DFT (r2SCAN) predicts that half-Heusler TiNiSb(111) has a surface energy of 1.17 J/m².
r²SCAN+rVV10 gives 1T-iridium ditelluride a bulk modulus of 63 GPa. Experimentally, it has a bulk modulus of 132 GPa.
hybrid DFT (HSE06) gives HfTiO<sub>4</sub> (hafnium titanate) in C2/c a theoretical band gap of 4.83 eV. As measured, HfTiO4 (orthorhombic, Pbcn) has an optical gap of 3.42 eV (film, annealed, indirect allowed transition, XPS Hf:Ti 0.38:0.62, optical absorption).
DFT (r2SCAN) predicts that the (100) surface plane of Ir<sub>6</sub>ZnGa<sub>2</sub>Al<sub>3</sub> intermetallic in Immm has an adsorption energy of whole H2O in r2SCAN of -0.55 eV.
DFT (r2SCAN) gives Pd2PtSi in Pnma a formation energy of -0.60 eV per atom.
r²SCANh gives La<sub>4</sub>Mo<sub>6</sub>O<sub>23</sub>Te in P1 a formation energy of -2.59 eV per atom.
r²SCAN+rVV10 predicts that the potassium vanadium chloride KVCl<sub>3</sub> in P6<sub>3</sub>/mmc has a density of 2.72 g/cm³ and a cohesive energy of 3.96 eV/atom.
r²SCAN+rVV10 predicts that the barium calcium oxide Ba<sub>4</sub>CaO<sub>5</sub> in R-3m has an energy above competing phases of 46 meV/atom.
DFT (r2SCAN) gives RbNi<sub>14</sub>Cu<sub>7</sub>Zn<sub>5</sub>Te<sub>2</sub> in P4mm a magnetic moment of 0.00 μB per atom.
HSE06 with spin-orbit coupling predicts that kesterite Ag2ZnGeS4 in I-4 has a theoretical band gap of 2.15 eV. In the lab, Ag2ZnGeS4 (tetragonal, I-42m) shows a band gap of 2.5 eV.
derived from HSE06, and from the study of self-trapping (r²SCAN+rVV10, with the carrier's self-interaction removed), with any spin-orbit correction gives Mg<sub>4</sub>Zn<sub>4</sub>P<sub>12</sub>ON<sub>24</sub> in Cm a theoretical band gap, with any spin-orbit shift, less the depth of the self-trapped hole's level of 2.18 eV.
r²SCAN+rVV10 predicts that the (001) surface plane of Ba<sub>2</sub>Bi intermetallic in I4/mmm has a work function of 1.74 eV.
DFT (r2SCAN) predicts that MgCu2-type CeOs<sub>2</sub>(311) has a work function of 3.55 eV.
hybrid DFT (HSE06) gives Rb<sub>2</sub>Si<sub>3</sub>O<sub>7</sub> in R-3m a theoretical least direct gap of 6.76 eV.
DFT (PBEsol) gives Ta6PdSb in Cmcm a volume of 18.9 Å³ per atom.
DFT (r2SCAN) gives Nd2MgNiO6 in P21/c a volume of 11.2 Å³ per atom.
r²SCAN, against HSE06's band edges predicts that a zinc atom occupying a gallium lattice site in potassium sodium gallium oxide KNaGa<sub>2</sub>O<sub>4</sub> in Pc has a defect's acceptor level, above the valence-band top of 1.98 eV and a defect's deepest level, from the nearer band edge of 1.98 eV.
DFT (r2SCAN) predicts that BaSi (barium monosilicide) in Cmcm has a formation energy of -0.53 eV per atom. As measured, it has a formation enthalpy of -100.2 kJ/mol (powder, Knudsen effusion vapour pressures).
DFT (r2SCAN) gives Zr<sub>7</sub>TiNi<sub>7</sub>As<sub>8</sub>H in Pm a formation energy of -0.92 eV per atom.
DFT (r2SCAN) gives Ta<sub>4</sub>B<sub>2</sub>C<sub>3</sub> in P-6m2 a formation energy of -0.64 eV per atom.
r²SCAN+rVV10 gives the bismuth tin selenide Bi<sub>2</sub>Sn<sub>2</sub>Se<sub>5</sub> in P2<sub>1</sub>/m a shear modulus of 16 GPa and a Young's modulus of 42 GPa.
DFT (PBEsol) gives Mg3Rh4Tl2H in I4/mmm a density of 9.60 g/cm³, an energy above competing phases of 70 meV/atom and a states at Fermi level of 0.41 per eV per atom.
r²SCAN+rVV10 predicts that the magnesium mercury selenide MgHgSe<sub>2</sub> in Pmn2<sub>1</sub> has a magnetic moment of 0.00 μB per atom.
r²SCAN+rVV10 gives Li<sub>2</sub>TeO<sub>4</sub> (lithium tellurate) in P4<sub>1</sub>22 a bulk modulus of 78 GPa.